First-principles data

When tetragonal AgGaS2 is calculated with PBEsol, the mean atomic volume is 21.2 Å³/atom. In the lab, AgGaS2 (I-42d) shows a volume of 21.30 Å³/atom (diffraction).
We ran PBE+D3(BJ) on CdMoO6Te in P-421m and found that its mean atomic volume is 14.1 Å³/atom. In experiments on it, the volume is 14.05 Å³/atom (diffraction).
We ran PBEsol on Ag3Rh in Pm-3m and found that its mean atomic volume is 15.9 Å³/atom.
When SnGe3SeSTe2 in Pm is calculated with SevenNet-l3i5 (machine-learned potential), the mean atomic volume is 27.0 Å³/atom.